First-principles data

- Ba2Au (I4/mcm): r2SCAN meta-GGA V/N 41.1 Å³/atom
- BaZn2AlSn (I4mm): r²SCAN+D3(BJ)+SOC V/N 23.6 Å³/atom
- CuAl$_{3}$ (R$\bar{3}$m, no. 166): EAM (force field) V/N 14.5 Å³/atom
- HfSc$_{5}$Ru$_{4}$Ni$_{2}$ (I4/mmm, no. 139): DFT (PBEsol) V/N 15.8 Å³/atom
- YCuS$_{2}$ (P3m1, no. 156): SevenNet-l3i5+D3(BJ) (machine-learned potential) V/N 19.6 Å³/atom; vs expt.: YCuS2 (Pnma): volume 21.06 Å³/atom (diffraction)
- BaMgCu2 (R-3m): r²SCAN+SOC V/N 24.8 Å³/atom
- Hf$_{2}$VSnS$_{8}$ (P2/m, no. 10): r²SCAN+D3(BJ) V/N 21.6 Å³/atom
- GaF$_{3}$ (R$\bar{3}$m, no. 166): PET-MAD-S 1.6 (machine-learned potential) V/N 13.3 Å³/atom; vs expt.: GaF3 (R-3c): volume 11.77 Å³/atom (293 K, diffraction)